First-principles data

## BaAg2GeSe2S2 (C2)
r2SCAN+rVV10 results
band gap pressure coefficient: -57.1 meV/GPa
calculated dE_g/d ln V: 2.21 eV
calculated logarithmic volume derivative of the minimum direct bandgap: 2.21 eV
hydrostatic bulk modulus: 38.7 GPa

## Fr2RaNb2O7 (C2/m)
r2SCAN meta-GGA results
band gap pressure coefficient: -88.5 meV/GPa
calculated dE_g/d ln V: 3.13 eV
calculated logarithmic volume derivative of the minimum direct bandgap: 3.50 eV
hydrostatic bulk modulus: 35.3 GPa

## Ni2P3O10 (P2_1/m)
r2SCAN+U results
band gap pressure coefficient: -10.4 meV/GPa
calculated dE_g/d ln V: 1.04 eV
calculated logarithmic volume derivative of the minimum direct bandgap: 0.99 eV
d ln M/d ln V: 0.39
hydrostatic bulk modulus: 100 GPa

## TlRh(SO4)2 (C2/m)
r2SCAN meta-GGA results
band gap pressure coefficient: -0.1 meV/GPa
calculated dE_g/d ln V: 0.00 eV
calculated logarithmic volume derivative of the minimum direct bandgap: -0.15 eV
hydrostatic bulk modulus: 36.0 GPa

## C4H8CdF4MoN2O4 (P3_221)
r2SCAN+rVV10 results
band gap pressure coefficient: -115 meV/GPa
calculated dE_g/d ln V: 2.59 eV
calculated logarithmic volume derivative of the minimum direct bandgap: 2.56 eV
hydrostatic bulk modulus: 22.4 GPa

## Na4CoTeO6 (P2/c)
r2SCAN+U results
band gap pressure coefficient: 37.5 meV/GPa
calculated dE_g/d ln V: -3.00 eV
calculated logarithmic volume derivative of the minimum direct bandgap: -3.10 eV
d ln M/d ln V: -0.01
hydrostatic bulk modulus: 80.1 GPa

## BaSiN2 (Cmce)
r2SCAN meta-GGA results
band gap pressure coefficient: 16.3 meV/GPa
calculated dE_g/d ln V: -1.62 eV
calculated logarithmic volume derivative of the minimum direct bandgap: -1.86 eV
hydrostatic bulk modulus: 99.2 GPa

## Mn2In2O7 (Fd-3m)
r2SCAN+U results
band gap pressure coefficient: 12.5 meV/GPa
calculated dE_g/d ln V: -2.75 eV
calculated logarithmic volume derivative of the minimum direct bandgap: -5.17 eV
d ln M/d ln V: 0.62
hydrostatic bulk modulus: 219 GPa
experiment: bulk modulus = 240 GPa (powder, high-pressure X-ray diffraction)

## MgSe (magnesium selenide) (Pm-3n)
r2SCAN+rVV10 results
band gap pressure coefficient: 44.8 meV/GPa
calculated dE_g/d ln V: -1.80 eV
calculated logarithmic volume derivative of the minimum direct bandgap: -1.80 eV
hydrostatic bulk modulus: 40.1 GPa
experiment: MgSe (Fm-3m): bulk modulus = 62.8 GPa (powder, energy-dispersive X-ray diffraction under pressure)

## Na3WO4Cl (P4/nmm)
r2SCAN meta-GGA results
band gap pressure coefficient: 33.7 meV/GPa
calculated dE_g/d ln V: -1.34 eV
calculated logarithmic volume derivative of the minimum direct bandgap: -1.70 eV
hydrostatic bulk modulus: 39.9 GPa

## In3CrS6 (R3)
r2SCAN meta-GGA results
band gap pressure coefficient: 22.5 meV/GPa
calculated dE_g/d ln V: -1.94 eV
calculated logarithmic volume derivative of the minimum direct bandgap: -1.78 eV
d ln M/d ln V: 0.42
hydrostatic bulk modulus: 86.3 GPa

## Al2O3 (Pbcn)
r2SCAN meta-GGA results
band gap pressure coefficient: 46.8 meV/GPa
calculated dE_g/d ln V: -12.0 eV
calculated logarithmic volume derivative of the minimum direct bandgap: -12.0 eV
hydrostatic bulk modulus: 256 GPa
experiment: Al2O3 (phase not stated): bulk modulus = 250 GPa